{"compound": "NaV2O4", "space_group": "C2/m, No. 12", "system": "double counting: fixed, kelvin: 600", "method": "PBEsol+DMFT at 600 K with a fixed double counting", "magnetic ions' share of the states at the poorer edge of the gap by DMFT, taken as 0 if there is no gap or a wide band sets it [%]": 0.0}
{"compound": "double perovskite Ba2CaOsO6", "method": "r²SCAN", "density [g/cm³]": 6.82, "cohesive energy [eV/atom]": 5.67, "states at Fermi level [per eV per atom]": 0.52}
{"compound": "TlLa5Se8", "space_group": "I-4, No. 82", "method": "HSE", "calculated least direct gap [eV]": 2.27}
{"compound": "MnFe2VO6", "space_group": "R3, No. 146", "method": "r²SCAN", "formation energy [eV/atom]": -2.03}
{"compound": "AgCuO2", "space_group": "C2/m", "method": "GGA-PBE", "density [g/cm³]": 6.32, "energy above competing phases [meV/atom]": 16, "cohesive energy [eV/atom]": 3.42, "states at Fermi level [per eV per atom]": 0.40}
{"compound": "ZnMo6S8", "space_group": "P1, No. 1", "method": "r²SCAN", "magnetic moment [μB/atom]": 0.00}
{"compound": "TiTeI", "space_group": "P21/m", "method": "r2SCAN+rVV10", "density [g/cm³]": 5.57, "states at Fermi level [per eV per atom]": 0.214}
{"compound": "Tl3SbO3", "space_group": "P31m", "method": "rev-vdW-DF2", "volume [Å³/atom]": 25.6}
{"compound": "Rb2TeBr2Cl4", "space_group": "I4/m, No. 87", "method": "HSEsol", "formation energy [eV/atom]": -1.28}
{"compound": "HgNO3", "space_group": "C2/m", "method": "r2SCAN+rVV10", "formation energy [eV/atom]": -0.37}
{"compound": "U3B2N2", "space_group": "R-3m, No. 166", "method": "r²SCAN", "magnetic moment [μB/atom]": 0.00}
{"compound": "Hf2Ga", "space_group": "I4/mcm, No. 140", "measured": "volume = 19.74 Å³/atom (diffraction)", "method": "r²SCAN", "volume [Å³/atom]": 19.6}